Compound  Space group  Case  Functional  Remark  Result  observed
CrGa  P4/nmm  -  MACE-MPA-0 (machine-learned potential)  -  volume per atom 14 Å³/atom  CrGa (R-3m): volume = 13.78 Å³/atom (diffraction)
rhombohedral NbMoCo10  R-3, no. 148  -  r2SCAN  doubtful: it includes the strain energy of another functional's geometry  heat of formation 0.1 eV per atom  -
orthorhombic Ga2SbP2As  Pmm2, no. 25  -  r2SCAN  -  volume per atom 24 Å³/atom  -
tetragonal Pb2CaNAs  P4/mmm, no. 123  -  PET-OMat-S (machine-learned potential)  -  volume per atom 24 Å³/atom  -
monoclinic Sb2O3  P21/m, no. 11  at 2 GPa  r2SCAN+D3(BJ)  -  longest Sb bond length in the first coordination shell 2.009 Å; (V − V_0)/V_0 -7.212 %  -
orthorhombic Hf2Ga3  Cmcm, no. 63  -  SevenNet-0 (machine-learned potential)  -  heat of formation -0.4 eV per atom  -
triclinic Cd5S2Se2Te  P-1, no. 2  -  HSEsol  -  calculated energy band gap 0.0 eV  -
PbSnSe3  Amm2  -  WC  doubtful: the cells may differ in a second way, such as a distortion that only some of them made, so their differences needn't come from the stated change  average DOS within approximately ±0.2 eV of the Fermi level 0.201 states/eV per atom  -
tetragonal TaCo3Si5  I-4m2, no. 119  -  PET-OMat-S (machine-learned potential)  without LO-TO splitting  highest phonon wavenumber at q = 0 (without LO–TO splitting) 380 1/cm  -
monoclinic Cr3Pt7  C2/m, no. 12  -  MACE-MPA-0 (machine-learned potential)  -  volume per atom 15 Å³/atom  -
rhombohedral Cu2Cr3NbS8  R-3m, no. 166  -  HSE06  -  largest local spin magnetic moment μ_spin 2.961 Bohr magnetons  -
Ti2RuSi2  P4/mbm  -0.8% uniaxial strain along [100]  PBEsol  -  volume per atom 14 Å³/atom  -
rhombohedral BaHgZn2  R3m, no. 160  -  LDA  doubtful: it includes the strain energy of another functional's geometry  heat of formation -0.2 eV per atom  -
tetragonal RhIn2  I4/mcm, no. 140  -  HSE06  -  heat of formation -0.5 eV per atom  -
tetragonal Fe2Pd3Au  P4/mmm, no. 123  antiferromagnetic order between adjacent (110) planes  OFR2  -  magnetization M 0.0 μB/atom  -
triclinic Al2SbAsS6Se2  P1, no. 1  -  TPSSh  -  calculated energy band gap 2.5 eV  -